DFT results

compound	symmetry	case	experiment	functional	remark	result
hexagonal NaTlO	P63mc, #186	+1% equibiaxial strain in (0001), other strain components zero	-	PBEsol	-	mean electron effective mass 0.26 m_e
NiAl	P-6m2	-	NiAl (Pm-3m): volume = 11.96 Å³/atom (diffraction)	PET-OMat-S (machine-learned potential)	-	volume 12.5 Å³/atom
trigonal Sc2InN3	P-3m1, #164	-	-	SevenNet-0 (machine-learned potential)	-	shear modulus (Hill average) 84.39 GPa; Young's modulus (Hill average) 218.2 GPa; elastic constant C11 306.7 GPa; elastic constant C12 123.2 GPa; elastic constant C13 104.7 GPa; elastic constant C33 299.9 GPa
rhombohedral GaAlO3	R-3c, #167	-	-	PBE	-	volume 9.5 Å³/atom
trigonal Ga2AlAs3	P3m1, #156	lattice parameters set to Ga2AlP3 values	-	PBE	-	mean electron effective mass 0.34 m_e
wurtzite aluminum nitride	P63mc, #186	under uniaxial strain of -3% in the [11-20] direction	unstrained AlN (2H, P63mc): band gap = 6.2 eV (direct)	GW (G0W0 from PBE)	-	calculated band gap 5.85 eV
Ba2TiSnO6	Pmm2	+0.75% biaxial strain in the (001) plane	-	PBE	-	volume 14.1 Å³/atom
trigonal SiGe	P3m1, #156	-	-	AM05	-	volume 21.3 Å³/atom
rhombohedral Al3GaO6	R-3, #148	R-3 configuration, 50% heteroatomic pairs	Al3GaO6 (alloy, R-3c): band gap = 7.88 eV (film, XPS energy-loss onset)	HSE06@PBE	-	calculated band gap 6.70 eV
cubic Li2AuSb	F-43m, #216	under uniaxial strain of +0.8% in the [111] direction	-	revPBE	-	calculated band gap 0.00 eV
trigonal divanadium carbide	P-3m1, #164	lattice parameters set to Ta2C values	-	PBE	doubtful	Drude plasma energy (mean over directions) 2.169 eV; Drude plasma energy (in the basal plane) 2.265 eV; Drude plasma energy (along c) 1.964 eV; resistivity times mean free path, ρλ (along c) 22.30 10⁻¹⁶ Ω m²
rock-salt indium(III) nitride	-	under uniaxial strain of +0.8% in the [001] direction	unstrained InN (P63mc): volume = 15.39 Å³/atom (diffraction)	PBEsol	-	volume 12.9 Å³/atom